First-principles data

BiAl(BO3)2 (space group R-3c) was studied in r2SCAN, where its formation energy from the elements equals -2.47 eV per atom.
ε-titanium(II) oxide was studied in r2SCAN+rVV10, where its transport spin polarisation Pt (negative for minority spin) equals 0.0 %, its root-mean-square band velocity at EF equals 4.08 10⁵ m/s, its min. plasma freq. over all directions equals 1.91 eV, its product of bulk resistivity and electron mean free path equals 54.3 10⁻¹⁶ Ω m², its ρλ along the best axis equals 53.1 10⁻¹⁶ Ω m² and its (ρλ)_max (worst axis) equals 56.9 10⁻¹⁶ Ω m².
Within r2SCAN, Zn2PCl (space group I-42d) is found to have a crystallographic density Dx of 3.74 g/cm3, a decomposition energy (negative if stable) of 19 meV per atom and an E_coh per atom of 2.58 eV per atom.
Within r2SCAN+rVV10, BaIn2Po4 (space group I422, tetragonal) is found to have a formation energy from the elements of -0.75 eV per atom.
Mn2In2O7 (space group Fd-3m) was studied in r2SCAN, where its crystallographic density Dx equals 6.53 g/cm3, its decomposition energy (negative if stable) equals -15 meV per atom and its E_coh per atom equals 4.78 eV per atom.
TlC4N3 (space group R-3c) was studied in r2SCAN, where its crystallographic density Dx equals 3.69 g/cm3, its decomposition energy (negative if stable) equals 383 meV per atom and its E_coh per atom equals 5.49 eV per atom.
iridium platinum phosphide (IrPtP) (space group F-43m, cubic) was studied in r2SCAN with the coupling to phonons, where its electronic heat capacity coefficient γel (r2SCAN functional) equals 11.22 mJ/(mol K²).
Within r2SCAN+rVV10, intermetallic CsPd2Bi2 (space group C2/m, monoclinic) is found to have a crystallographic density Dx of 8.29 g/cm3, a decomposition energy (negative if stable) of 19 meV per atom, an E_coh per atom of 3.33 eV per atom and an electronic density of states at the Fermi level N(EF) of 0.33 per eV per atom.
Within r2SCAN, lithium beryllium iodide (Li3Be2I7) (space group C2/m, monoclinic) is found to have a total magnetic moment per atom of 0.00 μB per atom.
CuInSnS4 (space group Imma) was studied in HSE06, where its computed minimum direct band gap equals 1.59 eV, its crystallographic density Dx equals 4.82 g/cm3 and its decomposition energy (negative if stable) equals 3 meV per atom. Experiment gives CuInSnS4 (cubic, Fd-3m) a density of 4.906 g/cm³ (calculated from X-ray cell). Experiment gives CuInSnS4 (I-4) a band gap of 1.4 eV (nanostructure, UV-vis absorption).
intermetallic RaPdHg (space group P63/mmc, hexagonal) was studied in anisotropic Eliashberg theory in PBEsol, where its superconducting critical temperature Tc (anisotropic Migdal–Eliashberg) equals 0.0 K.
Within r2SCAN+rVV10, beryllium polyphosphate (space group C2/m, monoclinic) is found to have a crystallographic density Dx of 2.01 g/cm3, a decomposition energy (negative if stable) of 39 meV per atom and an E_coh per atom of 5.62 eV per atom.
lithium indium sulfide (Li5InS2) (space group P4/nmm, tetragonal) was studied in r2SCAN+rVV10, where its atomic volume equals 16.7 Å3/atom.
cadmium tin selenide (Cd3SnSe5) (space group C222, orthorhombic) was studied in a fit to the RPA's screening (on r2SCAN's bands), where its range-separation parameter equals 1.17 Å⁻¹.
intermetallic La2Au2Cd (space group P4/mbm, tetragonal) was studied in r2SCAN with the coupling to phonons, where its electronic heat capacity coefficient γel (r2SCAN functional) equals 15.00 mJ/(mol K²).
Within r2SCAN, from the optical spectrum, YRu2SiC (space group Cmcm) is found to have a plasma frequency of the conduction electrons of 3.46 eV.